r2SCAN meta-GGA gives nickel monophosphide (NiP) (space group P63/mmc) a cell volume per atom of 12.3 Å³/atom. As measured, NiP (Pbca) has a volume of 12.72 Å³/atom (diffraction).

r2SCAN meta-GGA gives Sc2NiAs2 (space group P63/mmc) a cell volume per atom of 17.8 Å³/atom.

r2SCAN+rVV10 predicts that CsNbTe2 (cesium niobium telluride) (space group P63/mmc) has a cell volume per atom of 30.5 Å³/atom.

r2SCAN meta-GGA predicts that BaRh3Ge2 (barium rhodium germanide) (space group P6/mmm) has a cell volume per atom of 18.3 Å³/atom.

r2SCAN meta-GGA predicts that LaGd4Y3O8Te2F4 (space group P4mm) has a cell volume per atom of 16.6 Å³/atom.

HSEsol predicts that BaWNF5 (space group P21) has a cell volume per atom of 16.1 Å³/atom.

r2SCAN+U gives Nb3V5O20 (space group P1) a cell volume per atom of 15.8 Å³/atom.

r2SCAN+U predicts that Ca2AgNi2V2O8(AsO4) (space group Ibca) has a cell volume per atom of 11.9 Å³/atom.

HSE06+D3 predicts that NdSmO3 (space group R-3) has a cell volume per atom of 15.8 Å³/atom.

r2SCAN+rVV10 gives Ga2TeSe2 (space group Cc) a cell volume per atom of 27.0 Å³/atom. Experiment gives Ga2TeSe2 (I41md) a volume of 28.26 Å³/atom (diffraction).

r2SCAN meta-GGA predicts that Be3Hf2O7 (beryllium hafnium oxide) (space group P-421m) has a cell volume per atom of 9.0 Å³/atom.

r2SCAN+rVV10 gives Pt2SnS6 (platinum tin sulfide) (space group P-31m) a cell volume per atom of 21.1 Å³/atom.